Sr2GeO4 [I4/mmm]
functional: r2SCAN+D3(BJ)-ATM
volume: 12.9 Å³ per atom

Nb4W3Mo2 [P-3m1]
functional: HISS
volume: 16.4 Å³ per atom

Mg2Rh3In [Cmmm], -2.25% uniaxial strain along [100]
functional: DFT-HSE06
volume: 15.1 Å³ per atom

Ti$_2$CSn [No. 166]
functional: DFT-HSE06
volume: 14.8 Å³ per atom

TaAg [C2/m]
functional: DFT-HSE06
volume: 17.4 Å³ per atom

InAl2NAs2 [Cm]
functional: PET-OMat-S (machine-learned potential)
volume: 19.8 Å³ per atom

YCoH$_6$ [No. 166]
functional: BLYP
volume: 7.8 Å³ per atom

Cs$_2$Bi$_2$O$_5$ [No. 1], uniaxially strained by -2.25% along [100]
functional: MACE-MPA-0+D3(BJ) (machine-learned potential)
volume: 22.5 Å³ per atom

Ca3SiO [Imma], -3.6% uniaxial strain along [010]
functional: PET-MAD-S 1.6 (machine-learned potential)
volume: 20.3 Å³ per atom
lab value: unstrained Ca3SiO (Pnma): volume 20.98 Å³/atom (diffraction)

InBPSb [Pmm2]
functional: DFT (LDA)
volume: 20.2 Å³ per atom

Mg$_4$LaY [No. 216], -1.5% (110) biaxial strain
functional: DFT-HSE06
volume: 26.7 Å³ per atom

GaAl$_3$P$_3$As [No. 6]
functional: DFT (LDA)
volume: 20.6 Å³ per atom

TaW3CN3 [Pmm2]
functional: DFT-HSE06
volume: 10.2 Å³ per atom

Mg$_3$W$_2$N$_6$ [No. 139]
functional: DFT-HSE06
volume: 12.0 Å³ per atom

Ta$_3$VW$_4$ [No. 65]
functional: r2SCAN+D3(BJ)-ATM
volume: 16.1 Å³ per atom

Rh$_6$CuNiAl$_4$ [No. 139]
functional: PET-OMat-S (machine-learned potential)
volume: 13.3 Å³ per atom

full-Heusler TiRu$_2$Ge
functional: vdW-DF-C09
volume: 13.8 Å³ per atom

MoPd$_3$ [No. 59]
functional: DFT (LDA)
volume: 14.2 Å³ per atom

ordered In$_{0.5}$Al$_{0.5}$P [No. 160], +3% (11$\bar{2}$0) biaxial strain
functional: DFT-PBEsol
volume: 23.8 Å³ per atom

MgS [No. 160]
functional: DFT-PBEsol
volume: 22.6 Å³ per atom
lab value: MgS (Fm-3m): volume 17.61 Å³/atom (diffraction)

chalcopyrite-type CuPN$_2$, uniaxially strained by +1.5% along [110]
functional: DFT-r2SCAN
volume: 9.6 Å³ per atom

KRbTlI$_3$ [No. 15]
functional: DFT-PBEsol
volume: 44.0 Å³ per atom

TaAu$_3$ [No. 59]
functional: DFT-PBEsol
volume: 16.9 Å³ per atom

CsK$_2$Cu$_3$As$_2$ [No. 166]
functional: WC
volume: 24.8 Å³ per atom